Computed values

1. CaPd₂As₂(100) surface (#139), slab thickness = 4.3 Å: r²SCAN workfunction 4.2 eV
2. Al₂HfO₅ (#63): PBE harmonic average of the effective mass of holes over crystal directions 1.092 mₑ
3. ordered Nb₀.₅Ta₀.₅Si(010) surface (#38), slab thickness = 8.2 Å: RPBE workfunction 4.0 eV
4. ordered Mg₀.₈Cd₀.₂Ag (#123): PBEsol DOS near E_F (about ±0.4 eV) 0.277 states/eV per atom
5. ordered W₀.₅Mo₀.₅Ni₂(100) surface (#12), slab thickness = 7.6 Å: PBEsol calculated bandgap 0.0 eV
6. LiTi3S6 (P-3m1), Zr substituting for Ti (site 2 of 2), 1 in 9: GFN1-xTB (tight binding) (remark: doubtful: it relaxed to a cell whose proportions differ from the given one's by over 8%) DOS near E_F (about ±0.4 eV) 0.786 states/eV per atom
7. WMoN2 (P63/mmc): PBE DOS near E_F (about ±0.2 eV) 0.334 states/eV per atom
8. InGaZnO4 (R3m), (11-20) surface, 4.9 Å film: HSE06+D3(BJ) (remark: doubtful: the cells may differ in a second way, such as a distortion that only some of them made, so their differences needn't come from the stated change) CBM depth below vacuum 4.1 eV
9. ordered Ga₀.₅In₀.₅Sb(112̄0) surface (#156), slab thickness = 8.8 Å: AM05 (remark: doubtful) calculated bandgap 0.0 eV [measured: bulk Ga0.5In0.5Sb (alloy, F-43m): band gap = 0.34 eV]
10. ScHfCu₂(110) surface (#123), slab thickness = 4.5 Å: r²SCAN workfunction 3.7 eV
11. boron nitride (BN) (#187): HSE06@PBE calculated bandgap 5.7 eV [measured: optical gap = 6.04 eV (deep-UV cryogenic micro-photoluminescence of the exciton)]
12. strontium disilicide (SrSi₂) (#166): PBE DOS near E_F (about ±0.4 eV) 0.210 states/eV per atom
13. Rb2SnBrCl5 (I4mm): PBEsol average high-frequency dielectric constant 3.062, direction-averaged n(0) 1.750
14. double perovskite strontium nickel molybdate (#87), In replacing Ni (InNi), 1/4 substitution: PBEsol lattice parameter a 5.543 angstrom, cell length c 7.950 angstrom, average distance from the dopant site to its 6 nearest neighbors 2.097 angstrom, relative change in mean atomic volume 2.976 %
15. IrNi2CuPtAl5 (Cm): PBE DOS near E_F (about ±0.4 eV) 0.365 states/eV per atom, mixing energy relative to IrNi₂Cu₂Al₅ and IrNi₂Pt₂Al₅ in the Cm structure 2.652 meV atom⁻¹
16. VWSi₄(010) surface (#65), slab thickness = 3.9 Å: PET-OMat-S (machine-learned potential) surface energy 2.2 J/m^2